In the lab, Sb2S3 (Pnma) shows a volume of 24.30 Å³/atom (diffraction).
Task: estimate the LDA result for Sb2S3 (space group R-3m).
Answer: volume 22.7 Å³ per atom

Task: estimate the PBE result for HfTaAlC (space group P-6m2).
Answer: volume 15.4 Å³ per atom

Task: estimate the SevenNet-0 (machine-learned potential) result for Mn4GaAlB4 (space group C2/m).
Answer: formation energy -0.45 eV per atom

Task: estimate the r²SCAN result for Hf3Si3P8 (space group Imm2).
Answer: volume 19.9 Å³ per atom

Task: estimate the PBEsol result for WO3 (space group P4/nmm) (-3% biaxial strain in the (110) plane).
Answer: energy relative to the unstrained cell 45.84 meV/atom and mean in-plane stress, positive in tension -19.42 GPa

Q: What does SevenNet-l3i5 (machine-learned potential) give for TaNbN2 (space group P321)?
A: The formation energy is -1.14 eV per atom.

Q: What does PET-MAD-S 1.6 (machine-learned potential) give for W2V3C5 (space group I-4m2) (remark: without LO-TO splitting)?
A: The highest zone-center phonon is 639 cm⁻¹.

Q: What does r²SCAN give for TiNb3O8 (space group Immm) (-2% (001) biaxial strain)?
A: The density of states within about 0.4 eV of the Fermi level is 0.289 states/eV per atom, the energy relative to the unstrained cell is 18.31 meV/atom and the mean in-plane stress, positive in tension is -13.11 GPa.